Calculations on substitutional N on the O site (2-fold site) in CdSO₄ in Cmcm (substitution level 1/24) with HSE06 yield a calculated largest E_g near the Fermi energy of 2.923 eV, a calculated E_gap (HOMO-LUMO) of 2.923 eV, a net spin magnetization integrated over the cell of 1 μ_B and a highest spin moment of any atom of 0.578 μ_B.
Calculations on reidite (ZrSiO₄) in I4₁/a with r²SCAN+D3(BJ)-ATM yield a calculated largest E_g near the Fermi energy of 4.771 eV and a calculated E_gap (HOMO-LUMO) of 4.771 eV. Experimentally, ZrSiO4 (body-centred tetragonal, I41/amd) has a band gap of 6.5 eV (approximate experimental value).
With HSE06, we obtain for Ga2Se2Te in I41md a calculated largest E_g near the Fermi energy of 2.622 eV and a calculated E_gap (HOMO-LUMO) of 2.622 eV.
Calculations on substitutional In on the Mg site in MgZn₃S₄ (magnesium zinc sulfide) in I4̄2m (substitution level 1/4) with HSE06 yield a calculated largest E_g near the Fermi energy of 2.702 eV and a calculated E_gap (HOMO-LUMO) of 0.000 eV. Experimentally, Zn0.75Mg0.25S (alloy, P63mc) has a band gap of 3.95 eV (film, 300 K, optical transmission).
Calculations on P substituting for As in CaMgAsO4F in C2/c (1 in 4) with PBEsol yield a calculated largest E_g near the Fermi energy of 4.388 eV and a calculated E_gap (HOMO-LUMO) of 4.388 eV.
Calculations on substitutional Li on the Zn site (site 3 of 3) in Zn₃MgS₃Te in Pm (dopant: Li, 8.33%) with r2SCAN yield a calculated largest E_g near the Fermi energy of 1.506 eV and a calculated E_gap (HOMO-LUMO) of 0.000 eV.
With DD-RSH-CAM, we obtain for a neutral missing O atom (site 4 of 4) in GdBiO₃ (gadolinium bismuth oxide) in Cm (30-site supercell) a calculated largest E_g near the Fermi energy of 2.334 eV, a calculated E_gap (HOMO-LUMO) of 2.226 eV, a net spin magnetization integrated over the cell of 42 μ_B and a highest spin moment of any atom of 6.982 μ_B. Measurements on undoped GdBiO3 (fluorite-type cubic, Fm-3m) find a band gap of 2.25 eV (powder, UV-Vis diffuse reflectance).
With HSE06, we obtain for In₂GaAs₃ (indium gallium arsenide) in Pm a calculated largest E_g near the Fermi energy of 0.547 eV and a calculated E_gap (HOMO-LUMO) of 0.547 eV.
Calculations on a neutral missing Br atom (site 2 of 2) in NaSr₂InBr₆ (sodium strontium indium bromide) in R3 (30-site supercell) with SCAN yield a calculated largest E_g near the Fermi energy of 2.466 eV and a calculated E_gap (HOMO-LUMO) of 0.909 eV.
Calculations on substitutional Ga on the Si site in BaSiO₃ in P2₁2₁2₁ (substitution level 1/8) with r²SCAN+rVV10 yield a calculated largest E_g near the Fermi energy of 4.796 eV and a calculated E_gap (HOMO-LUMO) of 0.175 eV.
With r2SCAN, we obtain for substitutional Co on the Hg site in hexagonal HgO (dopant: Co, 8.33%) a calculated largest E_g near the Fermi energy of 0.370 eV and a calculated E_gap (HOMO-LUMO) of 0.053 eV. In experiments on undoped HgO (Pnma), the band gap is 2.2 eV (at an unstated temperature).
Calculations on a neutral missing La atom in LaKGeSe₄ in P2₁ (28-site supercell) with vdW-DF-C09 yield a calculated largest E_g near the Fermi energy of 1.484 eV and a calculated E_gap (HOMO-LUMO) of 0.000 eV.
Calculations on GeSe2 in I-42d with PBEsol yield a calculated largest E_g near the Fermi energy of 1.348 eV and a calculated E_gap (HOMO-LUMO) of 1.348 eV. Measurements on GeSe2 (amorphous) find an optical gap of 2.2 eV (optical absorption).
With TASK, we obtain for chalcopyrite AlCuSe₂ in I4̄2d a calculated largest E_g near the Fermi energy of 2.339 eV and a calculated E_gap (HOMO-LUMO) of 2.339 eV. In the lab, it shows a band gap of 2.7 eV (chalcopyrite, direct).
Calculations on substitutional Au on the Zn site (site 4 of 5) in Zn₅MgS₃Se₃ in Cm (substitution level 1/15) with r2SCAN yield a calculated largest E_g near the Fermi energy of 1.804 eV and a calculated E_gap (HOMO-LUMO) of 0.000 eV.
Calculations on Ni substituting for V in scheelite-type YVO4 in I41/a (25% Ni) with r2SCAN (remark: doubtful: two programs disagree under PBEsol) yield a calculated largest E_g near the Fermi energy of 0.839 eV. Experiment gives undoped YVO4 (I41/amd) a band gap of 3.8 eV.
With LDA, we obtain for Ga substituting for Cu in Cu2SiS3 in Cmc21 (1 in 12) a calculated largest E_g near the Fermi energy of 0.843 eV and a calculated E_gap (HOMO-LUMO) of 0.843 eV. In experiments on undoped Cu2SiS3 (phase not stated), the band gap is 2.56 eV.
With r²SCAN+rVV10, we obtain for Pb5SnSe3Te3 in Cm a calculated largest E_g near the Fermi energy of 0.479 eV and a calculated E_gap (HOMO-LUMO) of 0.479 eV.
With r²SCAN+rVV10, we obtain for ScRbSe₂O₆ in P6₃mc a calculated largest E_g near the Fermi energy of 4.800 eV and a calculated E_gap (HOMO-LUMO) of 4.800 eV. As measured, it has an optical gap of 4.9 eV (298 K, UV-vis diffuse reflectance).
Calculations on Li₂NbVSe₄ (lithium niobium vanadium selenide) in P6̄m2 with r2SCAN yield a calculated largest E_g near the Fermi energy of 0.252 eV and a calculated E_gap (HOMO-LUMO) of 0.252 eV.
With HSE06, we obtain for substitutional As on the Se site in ZnCd₂SeTe₂ in Cm (substitution level 1/6) a calculated largest E_g near the Fermi energy of 1.459 eV and a calculated E_gap (HOMO-LUMO) of 0.000 eV.
Calculations on neutral Bi on the I site in a sheet of Bi₂O₂BrI (24-site supercell) with HSE06 (remark: doubtful: a hybrid seldom loses a moment, so this one has probably kept a false state from its start) yield a calculated largest E_g near the Fermi energy of 0.984 eV, a calculated E_gap (HOMO-LUMO) of 0.000 eV, a net spin magnetization integrated over the cell of 0.000 μ_B and a highest spin moment of any atom of 0.000 μ_B.
With PBEsol, we obtain for YCaO₂Cl in C2/m a calculated largest E_g near the Fermi energy of 4.054 eV and a calculated E_gap (HOMO-LUMO) of 4.054 eV.
With LDA, we obtain for CsNaHgS₂ (cesium sodium mercury sulfide) in C2/m a calculated largest E_g near the Fermi energy of 2.174 eV and a calculated E_gap (HOMO-LUMO) of 2.174 eV.
With r2SCAN, we obtain for substitutional Zn on the Ge site (site 1 of 2) in α-Ge₃N₄ (substitution level 1/12) a calculated largest E_g near the Fermi energy of 2.090 eV and a calculated E_gap (HOMO-LUMO) of 0.033 eV.
Calculations on substitutional P on the O site (3-fold site) in fergusonite NbLuO₄ in C2/c (substitution level 1/16) with HISS yield a calculated largest E_g near the Fermi energy of 1.959 eV, a calculated E_gap (HOMO-LUMO) of 1.959 eV, a net spin magnetization integrated over the cell of 1 μ_B and a highest spin moment of any atom of 0.474 μ_B.
With r2SCAN, we obtain for neutral Te on the Hg site in KNaHgTe₂ (potassium sodium mercury telluride) in I4̄m2 (25-site supercell) a calculated largest E_g near the Fermi energy of 1.103 eV and a calculated E_gap (HOMO-LUMO) of 1.103 eV.
Calculations on substitutional Pt on the Mg site (site 1 of 2) in clinopyroxene MgGeO₃ (substitution level 1/8) with DD-r²SCANH yield a calculated largest E_g near the Fermi energy of 3.769 eV and a calculated E_gap (HOMO-LUMO) of 3.769 eV. In the lab, undoped MgGeO3 (Pbca) shows an optical gap of 5.68 eV (polycrystal, 295 K, diffuse reflectance).
Calculations on Zr substituting for Y (site 1 of 2) in Y3Sc2InN6 in C2/m (1 in 9) with HSE06 yield a calculated largest E_g near the Fermi energy of 1.544 eV and a calculated E_gap (HOMO-LUMO) of 0.000 eV.
Calculations on substitutional N on the O site (4-fold site) in MnNaGe₂O₆ in C2/c (dopant: N, 4.17%) with HSE06 yield a calculated largest E_g near the Fermi energy of 2.433 eV, a calculated E_gap (HOMO-LUMO) of 2.433 eV, a net spin magnetization integrated over the cell of 15 μ_B and a highest spin moment of any atom of 3.549 μ_B.
Calculations on a neutral Se vacancy (site 1 of 3) in a sheet of InGa5Te3Se3 (36-atom cell) with HISS yield a calculated largest E_g near the Fermi energy of 2.224 eV and a calculated E_gap (HOMO-LUMO) of 2.224 eV.
With HSE06, we obtain for a neutral missing Ni atom in Mg₃NiO₄ (magnesium nickel oxide) in Cmmm (32-site supercell) (remark: doubtful) a calculated largest E_g near the Fermi energy of 1.145 eV.